When trigonal LaHfSbO₆ [P312] (-1% equibiaxial strain in (11-20)) is calculated with MS1, the onset of strong absorption (10 per μm) is 4.787 eV, the reflectance at 589 nm is 11.41 %, the refractive index at 589 nm is 2.020, the extinction coefficient at 589 nm is 0.000, the refractive index at 193 nm is 2.433 and the extinction coefficient at 193 nm is 0.439.
We ran mBEEF on monoclinic SO₃ (sulphur trioxide) [P2₁/c] and found that its onset of strong absorption (10 per μm) is 7.126 eV, its reflectance at 589 nm is 6.580 %, its refractive index at 589 nm is 1.690, its extinction coefficient at 589 nm is 0.000, its refractive index at 193 nm is 2.013 and its extinction coefficient at 193 nm is 0.001.
In the lab, Si (Fd-3m) shows a refractive index of 3.4537 (at 1970.4 nm, 299 K). We ran LC-ωPBE on hexagonal diamond silicon and found that its onset of strong absorption (10 per μm) is 7.327 eV, its reflectance at 589 nm is 18.90 %, its refractive index at 589 nm is 2.538, its extinction coefficient at 589 nm is 0.000, its refractive index at 193 nm is 3.341 and its extinction coefficient at 193 nm is 0.000.
When Sr2ZnF6 [I4/mmm] is calculated with DFT-r2SCAN, the onset of strong absorption (10 per μm) is 7.471 eV, the reflectance at 589 nm is 4.353 %, the refractive index at 589 nm is 1.527, the extinction coefficient at 589 nm is 0.000, the refractive index at 193 nm is 1.724 and the extinction coefficient at 193 nm is 0.003.
We ran DFT-HSE06 on cubic KSbN₂ [Fd-3m] and found that its onset of strong absorption (10 per μm) is 3.030 eV, its reflectance at 589 nm is 14.47 %, its refractive index at 589 nm is 2.228, its extinction coefficient at 589 nm is 0.026, its refractive index at 193 nm is 1.863 and its extinction coefficient at 193 nm is 0.810.
We ran DFT-HSE06 on trigonal CaSn₂S₃ [P-3m1] and found that its onset of strong absorption (10 per μm) is 2.283 eV, its reflectance at 589 nm is 36.05 %, its refractive index at 589 nm is 3.989, its extinction coefficient at 589 nm is 0.246, its refractive index at 193 nm is 1.313 and its extinction coefficient at 193 nm is 2.111.
When NaGaTe2 [P-4m2] (-1% biaxial strain in the (001) plane) is calculated with HLE17, the onset of strong absorption (10 per μm) is 2.701 eV, the reflectance at 589 nm is 20.65 %, the refractive index at 589 nm is 2.661, the extinction coefficient at 589 nm is 0.105, the refractive index at 193 nm is 2.243 and the extinction coefficient at 193 nm is 1.520.
Experiment gives unstrained Mg2Ge (Fm-3m) a refractive index of 3.9 (at 550 nm, approximate value). When cubic magnesium germanide (-1% axial strain in the [001] direction) is calculated with DFT-r2SCAN, the onset of strong absorption (10 per μm) is 2.267 eV, the reflectance at 589 nm is 43.95 %, the refractive index at 589 nm is 4.930, the extinction coefficient at 589 nm is 0.148, the refractive index at 193 nm is 0.592 and the extinction coefficient at 193 nm is 2.242.
When rhombohedral ordered InMo₀.₅W₀.₅N₃ [R3] is calculated with DD-r2SCANH, the onset of strong absorption (10 per μm) is 2.683 eV, the reflectance at 589 nm is 31.91 %, the refractive index at 589 nm is 3.596, the extinction coefficient at 589 nm is 0.000, the refractive index at 193 nm is 2.037 and the extinction coefficient at 193 nm is 1.442.
In the lab, SrTiO3 (Pm-3m) shows a refractive index of 2.41 (cubic, 298 K). We ran OFR2 on cubic STO and found that its onset of strong absorption (10 per μm) is 2.755 eV, its reflectance at 589 nm is 21.87 %, its refractive index at 589 nm is 2.757, its extinction coefficient at 589 nm is 0.000, its refractive index at 193 nm is 1.818 and its extinction coefficient at 193 nm is 0.747.
Experiment gives unstrained HgTe (F-43m) a refractive index of 3.7. When trigonal HgTe (mercury telluride) [P3₂21] (-3.6% axial strain along [0001] at fixed cross-section) is calculated with HSE03, the onset of strong absorption (10 per μm) is 2.021 eV, the reflectance at 589 nm is 49.55 %, the refractive index at 589 nm is 5.608, the extinction coefficient at 589 nm is 0.894, the refractive index at 193 nm is 1.092 and the extinction coefficient at 193 nm is 1.677.
When monoclinic Na₂Li₂TiS₂O₂ [C2/m] (at 16 GPa) is calculated with DFT-r2SCAN, the onset of strong absorption (10 per μm) is 1.819 eV, the reflectance at 589 nm is 24.98 %, the refractive index at 589 nm is 2.690, the extinction coefficient at 589 nm is 0.853, the refractive index at 193 nm is 2.293 and the extinction coefficient at 193 nm is 0.738.
When hexagonal CuCNTe [P6₃mc] is calculated with LAK, the onset of strong absorption (10 per μm) is 3.085 eV, the reflectance at 589 nm is 18.21 %, the refractive index at 589 nm is 2.466, the extinction coefficient at 589 nm is 0.216, the refractive index at 193 nm is 1.848 and the extinction coefficient at 193 nm is 1.242.
When tetragonal Na₂AlH₅ [P4/mmm] (+3.6% equibiaxial strain in (110)) is calculated with DFT (LDA), the onset of strong absorption (10 per μm) is 4.484 eV, the reflectance at 589 nm is 10.72 %, the refractive index at 589 nm is 1.974, the extinction coefficient at 589 nm is 0.003, the refractive index at 193 nm is 2.169 and the extinction coefficient at 193 nm is 1.814.
When monoclinic ScAg₂BiS₄ [P2/m] is calculated with DFT-HSE06, the onset of strong absorption (10 per μm) is 2.655 eV, the reflectance at 589 nm is 30.69 %, the refractive index at 589 nm is 3.485, the extinction coefficient at 589 nm is 0.000, the refractive index at 193 nm is 1.613 and the extinction coefficient at 193 nm is 1.936.
When orthorhombic Rb₂Ag₂ZrSe₄ [C222] is calculated with DFT-r2SCAN, the onset of strong absorption (10 per μm) is 2.906 eV, the reflectance at 589 nm is 19.73 %, the refractive index at 589 nm is 2.598, the extinction coefficient at 589 nm is 0.000, the refractive index at 193 nm is 1.933 and the extinction coefficient at 193 nm is 1.102.
We ran DFT-HSE06 on monoclinic Pb₃MoO₆ [C2/m] (-2% equibiaxial strain in (001)) and found that its onset of strong absorption (10 per μm) is 3.137 eV, its reflectance at 589 nm is 21.21 %, its refractive index at 589 nm is 2.708, its extinction coefficient at 589 nm is 0.001, its refractive index at 193 nm is 2.000 and its extinction coefficient at 193 nm is 1.400.
When trigonal Ba₃As₂S₈ [P-3m1] (+1.5% biaxial strain in (0001), no Poisson relaxation) is calculated with DFT-HSE06, the onset of strong absorption (10 per μm) is 3.981 eV, the reflectance at 589 nm is 15.78 %, the refractive index at 589 nm is 2.318, the extinction coefficient at 589 nm is 0.000, the refractive index at 193 nm is 2.863 and the extinction coefficient at 193 nm is 1.290.
When monoclinic Bi₂InO₄F [C2/m] (+0.8% equibiaxial strain in (001)) is calculated with DFT-PBEsol, the onset of strong absorption (10 per μm) is 3.276 eV, the reflectance at 589 nm is 21.41 %, the refractive index at 589 nm is 2.722, the extinction coefficient at 589 nm is 0.002, the refractive index at 193 nm is 2.111 and the extinction coefficient at 193 nm is 1.670.
We ran DFT-HSE06 on CaNbVO6 [Cm] (+4.5% shear strain between [010] and [100]) and found that its onset of strong absorption (10 per μm) is 4.188 eV, its reflectance at 589 nm is 13.74 %, its refractive index at 589 nm is 2.178, its extinction coefficient at 589 nm is 0.000, its refractive index at 193 nm is 2.625 and its extinction coefficient at 193 nm is 0.791.
Measurements on unstrained CuGaSe2 (chalcopyrite, I-42d) find a refractive index of 2.72. When chalcopyrite copper gallium diselenide (-0.8% equibiaxial strain in (110)) is calculated with DFT-HSE06, the onset of strong absorption (10 per μm) is 2.782 eV, the reflectance at 589 nm is 23.52 %, the refractive index at 589 nm is 2.871, the extinction coefficient at 589 nm is 0.177, the refractive index at 193 nm is 2.514 and the extinction coefficient at 193 nm is 1.750.
When monoclinic ordered Mg₀.₅Hg₀.₅Se₀.₇₅S₀.₂₅ [Pm] is calculated with DFT-PBEsol, the onset of strong absorption (10 per μm) is 1.916 eV, the reflectance at 589 nm is 25.82 %, the refractive index at 589 nm is 2.943, the extinction coefficient at 589 nm is 0.568, the refractive index at 193 nm is 2.166 and the extinction coefficient at 193 nm is 1.707.
We ran HSE06+D3(BJ) on trigonal MgAl₂GeO₆ [P-3m1] and found that its onset of strong absorption (10 per μm) is 6.349 eV, its reflectance at 589 nm is 7.038 %, its refractive index at 589 nm is 1.722, its extinction coefficient at 589 nm is 0.016, its refractive index at 193 nm is 1.990 and its extinction coefficient at 193 nm is 0.185.
In the lab, unstrained Cu2ZnGeS4 (I-4) shows a refractive index of 2.65 (at 886 nm, variable-angle spectroscopic ellipsometry). We ran DFT-HSE06 on orthorhombic Cu₂ZnGeS₄ (copper zinc germanium sulfide) [Ama2] (-3% biaxial strain in (001), no Poisson relaxation) and found that its onset of strong absorption (10 per μm) is 3.008 eV, its reflectance at 589 nm is 21.59 %, its refractive index at 589 nm is 2.735, its extinction coefficient at 589 nm is 0.049, its refractive index at 193 nm is 2.716 and its extinction coefficient at 193 nm is 1.312.
When LaMoN3 [Ama2] is calculated with DFT-r2SCAN, the onset of strong absorption (10 per μm) is 2.295 eV, the reflectance at 589 nm is 30.04 %, the refractive index at 589 nm is 3.413, the extinction coefficient at 589 nm is 0.203, the refractive index at 193 nm is 2.171 and the extinction coefficient at 193 nm is 1.560.
We ran r2SCAN+D3(BJ) on tetragonal CCl₄ (carbon tetrachloride) [I-42m] and found that its onset of strong absorption (10 per μm) is 5.980 eV, its reflectance at 589 nm is 7.817 %, its refractive index at 589 nm is 1.776, its extinction coefficient at 589 nm is 0.000, its refractive index at 193 nm is 2.233 and its extinction coefficient at 193 nm is 0.316.
We ran DFT-r2SCAN on Rb3ReO4 [Imm2] and found that its onset of strong absorption (10 per μm) is 3.341 eV, its reflectance at 589 nm is 12.79 %, its refractive index at 589 nm is 2.113, its extinction coefficient at 589 nm is 0.025, its refractive index at 193 nm is 1.287 and its extinction coefficient at 193 nm is 0.693.
We ran DFT-r2SCAN on triclinic ordered Li₂Sn₀.₅Si₀.₅S₃ [P1] and found that its onset of strong absorption (10 per μm) is 3.251 eV, its reflectance at 589 nm is 15.71 %, its refractive index at 589 nm is 2.313, its extinction coefficient at 589 nm is 0.000, its refractive index at 193 nm is 2.352 and its extinction coefficient at 193 nm is 1.177.
Measurements on CrSi2 (P6222) find a refractive index of 5.3 (film, optical constants measured by Bost and Mahan). We ran TASK on orthorhombic CrSi₂ (chromium disilicide) [Fddd] ([010], [100] shear strain component = +2.25%) and found that its onset of strong absorption (10 per μm) is 1.125 eV, its reflectance at 589 nm is 51.00 %, its refractive index at 589 nm is 4.862, its extinction coefficient at 589 nm is 2.308, its refractive index at 193 nm is 2.978 and its extinction coefficient at 193 nm is 3.275.
We ran MN12-SX on 2H-tungsten ditelluride (+1.5% axial strain in the [11-20] direction) (remark: doubtful) and found that its onset of strong absorption (10 per μm) is 1.624 eV.
Measurements on AgAlS2 (chalcopyrite, I-42d) find a refractive index of 2.3. We ran DFT-r2SCAN on rhombohedral AgAlS₂ (silver aluminium sulfide) [R3m] and found that its onset of strong absorption (10 per μm) is 3.203 eV, its reflectance at 589 nm is 23.21 %, its refractive index at 589 nm is 2.860, its extinction coefficient at 589 nm is 0.002, its refractive index at 193 nm is 2.817 and its extinction coefficient at 193 nm is 1.855.
When trigonal GaGeP [P3m1] is calculated with DFT-HSE06, the onset of strong absorption (10 per μm) is 2.740 eV, the reflectance at 589 nm is 33.47 %, the refractive index at 589 nm is 3.743, the extinction coefficient at 589 nm is 0.077, the refractive index at 193 nm is 1.717 and the extinction coefficient at 193 nm is 3.086.